Simulation summary

MnP-type PtGe [Pnma], +0.75% biaxial strain in the (100) plane / r2SCAN+SOC / atomic volume 16.5 Å3/atom [experiment: unstrained PtGe (Pnma): volume 16.14 Å³/atom (diffraction)]
tetracobalt nitride [Pm3̄m], under biaxial strain of +3% in the (111) plane / r2SCAN / mean density of states in a window of roughly ±0.2 eV centred on E_F 0.875 states/eV per atom / spin polarisation near the Fermi level -77.97 % / highest spin magnetic moment among all atomic sites 2.113 μ_B / energy difference ΔE with respect to the unstrained lattice 16.80 meV/atom / average in-plane stress (tensile positive) 9.105 GPa [experiment: Co4N (Pm-3m): ordered moment 1.75 μB (film, for Co, 17 K, polarised neutron reflectivity at 0.5 T)]
MgTiN₂ [I4₁/amd] / MACE-MPA-0 (machine-learned potential) / minimum optical phonon frequency ω_min at the Γ point (imaginary modes negative) -140.7 cm^-1
aluminum arsenide [P4₂/mnm], -2.4% [110] uniaxial strain / HSE06 / calculated lowest direct band-gap energy E_dir 2.016 eV [experiment: unstrained AlAs (zinc blende, F-43m): smallest direct gap 2.9 eV (photoresponse of surface barrier contact)]
ZnGa [R3̄m] / PBEsol / ρ 7.068 g/cc / mean nearest-neighbour distance 2.657 Å / a-axis lattice constant 3.025 Å / c-axis lattice parameter 12.01 Å / mean bond length between the Zn site and its 12 nearest neighbours 2.841 Å
HfCuSn [P4/nmm] / r2SCAN / phonon contribution to the basal-plane electrical resistivity at 300 K 21.71 μΩ·cm / c-axis electron-phonon resistivity at 300 K 31.12 μΩ·cm / total EPC strength λ 0.431 / electronic mean free path at T = 300 K 7.150 nm
MoTa2W3 [P4/mmm] / optB88-vdW / mean density of states in a window of roughly ±0.2 eV centred on E_F 0.428 states/eV per atom
In₂Al₂AsN₃ [P3m1] / r2SCAN / formation energy per atom -0.54 eV per atom
Pb3SnSe3S [Cm] / PET-OMat-S (machine-learned potential) / largest normal-mode wavenumber at the simulation cell's Brillouin-zone center 166.8 cm^-1 / excess enthalpy over a mechanical mixture of C2/m Pb₃SnS₄ and C2/m Pb₃SnSe₄ 4.735 meV/atom
HSbS₂ [C2/m] / BLYP+D3 / atomic volume 23.0 Å3/atom
Cu2ZnGeS3Te [Cm] / N12 / transverse acoustic velocity v_T in polycrystalline form 2.526 km/s / Θ_D (elastic) 308.9 K
Pb₆S₃SeTe₂ [C2/m] / r2SCAN / atomic volume 29.7 Å3/atom